{"compound": "Mn6RuPtN2", "space_group": "P4/mmm, tetragonal", "system": "(001) plane strained biaxially by +1.5%", "method": "r2SCAN meta-GGA", "total magnetic moment per atom [μ_B/atom]": 1.9}
{"compound": "PtSiCSn", "space_group": "P3m1, trigonal", "method": "r2SCAN meta-GGA", "DOS within ~0.2 eV of EF [states/eV per atom]": 0.314}
{"compound": "ordered ZnS0.5Se0.5", "space_group": "P-4m2, tetragonal", "system": "(001) plane strained biaxially by +1.5%", "method": "r2SCAN meta-GGA", "energy difference ΔE with respect to the unstrained lattice [meV/atom]": 2.093, "⟨σ∥⟩ (tension positive) [GPa]": 1.109}
{"compound": "ordered In0.5Ga0.5N", "space_group": "P-4m2, tetragonal", "method": "r2SCAN meta-GGA", "atomic volume [A^3/atom]": 14}
{"compound": "VSn2S2Se4", "space_group": "Cm, monoclinic", "system": "biaxially strained by +2.25% in the (001) plane, cell otherwise fixed", "method": "DFT-LDA", "total magnetic moment per atom [μ_B/atom]": 0.1}
{"compound": "ordered Ga0.75Al0.25N", "space_group": "Amm2, orthorhombic", "system": "+2% [010] uniaxial strain", "method": "GFN1-xTB (tight binding)", "energy difference ΔE with respect to the unstrained lattice [meV/atom]": 2.226, "uniaxial tensile stress (negative in compression) [GPa]": 2.763}
{"compound": "TaNbV2O10", "space_group": "Pm, monoclinic", "system": "(100) plane strained biaxially by -1.2%", "method": "PET-OMAD-S (machine-learned potential)", "energy difference ΔE with respect to the unstrained lattice [meV/atom]": 3.895, "⟨σ∥⟩ (tension positive) [GPa]": -4.078}
{"compound": "PdSn4", "space_group": "Ccce, orthorhombic", "system": "-1% [001] uniaxial strain", "measured": "unstrained PdSn4 (Ccce): volume 23.55 Å³/atom (diffraction)", "method": "DFT (PBE)", "atomic volume [A^3/atom]": 26}
{"compound": "bridgmanite (MgSiO3)", "space_group": "Pnma, orthorhombic", "system": "+0.75% [100] uniaxial strain", "measured": "unstrained MgSiO3 (Pnma): volume 8.12 Å³/atom (diffraction)", "method": "PET-MAD-S 1.6 (machine-learned potential)", "atomic volume [A^3/atom]": 8}
{"compound": "ordered In0.75Ga0.25Se", "space_group": "P3m1, trigonal", "method": "PBE+D3(BJ)", "remark": "without LO-TO splitting", "highest optical phonon frequency at Γ [cm⁻¹]": 256}
{"compound": "Mg2Zn2S3Se", "space_group": "Amm2", "system": "+1% biaxial strain in the (100) plane", "method": "DFT (PBE)", "atomic volume [A^3/atom]": 23}
{"compound": "Sc2In2AlN5", "space_group": "I4mm, tetragonal", "system": "[001] axis strained by +2.4%, remaining dimensions unchanged", "method": "PET-OMat-S (machine-learned potential)", "energy difference ΔE with respect to the unstrained lattice [meV/atom]": 4.506, "uniaxial tensile stress (negative in compression) [GPa]": 4.723}